We ran r2SCAN on the PrNiSi₂ (111) surface [Cmcm] (spin polarization neglected) and found that its surface energy is 1.4 J/m².

When a dilute Ge solute in AlB2-type TaB₂ is calculated with r2SCAN, the heat of solution of Ge is 3.67 eV, the heat of solution of Ge at saturation is 3.67 eV and the change of volume by one atom of Ge is 3.3 Å³.

When CdBe₁₅Te₈S₈ [C2] is calculated with r2SCANh, the volume is 19 Å³ per atom.

When the LaCoSb₂ (001) surface [P4/nmm] is calculated with r2SCAN+rVV10, the surface energy is 1.1 J/m².

We ran r2SCAN on Ag₁₆Hg₇PdGe₈O₃₂ [P1] and found that its bulk modulus is 58 GPa.

When MgAg₆Zn₆ [R3̄] is calculated with r2SCAN, the volume is 16 Å³ per atom.

We ran a hydrogen-like model (on r2SCAN's band mass) on a Zn interstitial (Znᵢ) in Sm₃Cu₃Sb₄ [I4̄3d] (remark: a hydrogen-like estimate; 4f levels left out) and found that its defect's donor level, below the conduction-band bottom is 0.00 eV and its defect's deepest level, from the nearer band edge is 0.02 eV.

We ran r2SCAN on Sc₄TiN₅ [I4/mmm] and found that its calculated band gap is 0.0 eV.

We ran r2SCAN on the (114) surface of Ti5Zn2Al [I4/mmm] and found that its work function is 4.4 eV.

We ran r2SCAN+DMFT at 600 K with a fixed double counting on Mn2Ga2Si [P-3m1] (double counting: fixed, kelvin: 600) and found that its magnetic ions' share of the states at the poorer edge of the gap by DMFT, taken as 0 if there is no gap or a wide band sets it is 0.00 %.

When Lu₂Au₂Sn [P4/mbm] is calculated with r2SCAN, the volume is 22 Å³ per atom.

We ran r2SCAN on AgCuZnSnTe₄ [I4̄] and found that its density is 5.92 g/cm³, its energy above competing phases is 10 meV/atom and its cohesive energy is 2.83 eV/atom.

We ran PBEsol ΔSCF, scaled to measurement on Ca2SiSe4 [Pnma] and found that its estimated energy of Ce³⁺'s lowest 4f-5d absorption is 2.77 eV.

We ran r2SCAN on TiNb₅C₆ [C2/m] and found that its magnetic moment is 0.0 μB per atom.

When ZnAlON [Pmc2₁] is calculated with evGW0 from r2SCAN, the least direct gap by evGW0 is 4.81 eV.

We ran HSE06, as a correction to r2SCAN+rVV10 on the (110) surface of AgInTe2 [I-42d] (atoms: as cut, against: water) and found that its ionisation energy by HSE06 is 5.16 eV and its electron affinity by HSE06 is 4.17 eV.

We ran r2SCAN+rVV10 on CaMg12 [I4/mmm] and found that its shear modulus is 25 GPa and its Young's modulus is 61 GPa.

When CaCrP₂O₇ [P1̄] is calculated with HSE06, the magnetic moment is 0.0 μB per atom.

We ran r2SCAN+rVV10 on TmCuSe₂ [P3m1] and found that its shear modulus is 32 GPa and its Young's modulus is 83 GPa.

We ran HSE06 with spin-orbit coupling where it matters, over all directions on MgAl₂GeN₄ [Pc] and found that its electron effective mass is 0.30 electron masses.

When the LiAg₂₃S₈F₈ (011̄) surface [P1] is calculated with r2SCAN, the surface energy is 0.3 J/m².

We ran r2SCAN on Hf₄GaAlC₂ [P6̄m2] and found that its magnetic moment is 0.0 μB per atom.

When the CaNi₂As₂ (105) surface [I4/mmm] (spin polarization neglected) is calculated with r2SCAN+rVV10, the surface energy is 1.0 J/m².

We ran r2SCANh on Ga₂₄Al₇SbN₃₂ [P1] (spin polarization neglected) and found that its density is 5.61 g/cm³.